Within r²SCAN+D3(BJ), Al$_2$O$_4$Zn spinel [Fd-3m] (remark: without LO-TO splitting) is found to have a highest Γ-point phonon frequency of 789 cm^-1. When it is measured, the highest zone-centre phonon is 758 cm⁻¹ (single crystal, Raman).

Lu$_2$NO [R-3m] was studied in r2SCAN, where its ρ(300 K) equals 13.8 uOhm cm.